Simulation summary

Crystal	Space group	Case	measured	Method	Volume [Å³/atom]
AlGaAs2	Pm	-	-	LDA	22
diopside (calcium magnesium metasilicate)	-	+1% biaxial strain parallel to (001)	unstrained CaMgSi2O6 (C2/c): volume 10.97 Å³/atom (diffraction)	rigid-ion Morse (force field)	11
GaAlP2	P3m1	-	-	PET-MAD-S 1.6+D3(BJ) (machine-learned potential)	20
germanium (Ge)	P43212	-	volume 20.45 Å³/atom (diffraction)	GFN1-xTB (tight binding)	22
PtNiAgCu5	Pmm2	-0.75% [001] uniaxial strain	-	EAM (force field)	13
SrCu2Ga	R-3m	-0.5% uniaxial strain along [0001]	unstrained SrCu2Ga (R-3m): volume 20.96 Å³/atom (diffraction)	PBEsol	20
TaNbO5	C2/m	6 GPa	-	PBEsol	13
Ca4As2Se	P-6m2	-	-	MACE-MPA-0 (machine-learned potential)	37
GeSb2SeTe3	Imm2	-	-	PET-OMat-S (machine-learned potential)	33
Hg2SSe	P3m1	-	-	LDA	26
ZrMoPt4Si6	Pm	+1.5% uniaxial strain along [001]	-	PBEsol	15
PbSn	I-4m2	-	-	PBE	31